Computed values

PtCo10Fe3 (P3m1) was studied in GGA-PBEsol, where its V/N equals 11.0 A^3/atom.
Within PET-OMat-S (machine-learned potential), wurtzite silicon carbide is found to have a V/N of 10.5 A^3/atom. Experiment gives it a volume of 10.34 Å³/atom (diffraction).
MoTiLi2O6 (P4/mmm) (under 5 GPa) was studied in PET-MAD-S 1.6 (machine-learned potential), where its V/N equals 11.0 A^3/atom.
Within PW91, GeSi2 (P3m1) is found to have a V/N of 21.5 A^3/atom.
Within r2SCAN+rVV10, AlIn3Sb4 (P3m1) is found to have a V/N of 33.3 A^3/atom.
Within MACE-MPA-0 (machine-learned potential), V3Mn3Sn2 (Pm) (at 2.5 GPa) is found to have a V/N of 14.5 A^3/atom.
Within revPBE, fcc platinum is found to have a V/N of 15.8 A^3/atom. As measured, it has a volume of 15.08 Å³/atom (diffraction).
Within rev-vdW-DF2, bismuth sulfide (R-3m) is found to have a V/N of 26.1 A^3/atom. In the lab, Bi2S3 (Pnma) shows a volume of 25.36 Å³/atom (diffraction).